First-principles data

Crystal  Space group  System  Theory  Atomic volume [Å³/atom]  experimental value
WC-type CrC  P-6m2  -3% biaxial strain in the (0001) plane  PW91  7.9  -
Zr<sub>2</sub>SrBaO<sub>6</sub>  P4/mmm, No. 123  -  PET-MAD-S 1.6 (machine-learned potential)  14.5  -
InY2AlN4  P3m1  +0.5% biaxial strain in the (0001) plane  CHGNet 0.3.0 (machine-learned potential)  16.1  -
ZnLi<sub>6</sub>Mg  P4/mmm, No. 123  -  r²SCAN  17.9  -
WS<sub>3</sub> (tungsten(VI) sulfide)  Cmce, No. 64  -  PET-OMAD-S (machine-learned potential)  23.9  -
MoW<sub>2</sub>TaSe<sub>8</sub>  P3m1, No. 156  -1.2% isotropic strain within the (0001) plane  PBE+D3(BJ)  19.8  -
Pb<sub>2</sub>Zn<sub>3</sub>Ni<sub>3</sub>  Pmm2, No. 25  -  MACE-MPA-0 (machine-learned potential)  17.3  -
β-Y2Si2O7  C2/m  +2% uniaxial strain along [001]  r²SCAN  13.1  unstrained Y2Si2O7 (C2/m): volume = 12.92 Å³/atom (280 K, diffraction)
Pt<sub>2</sub>AlCuF<sub>12</sub>  P-1, No. 2  -  PET-MAD-S 1.6 (machine-learned potential)  12.1  -
Ag<sub>4</sub>AsF  R-3m, No. 166  at p = 2.5 GPa  MACE-MPA-0 (machine-learned potential)  17.1  -
TiGeSi<sub>2</sub>O<sub>8</sub>  Immm, No. 71  -1% isotropic strain within the (100) plane  r²SCAN  8.7  -
CoCuRu  Imm2, No. 44  -  GGA-PBE  12.2  -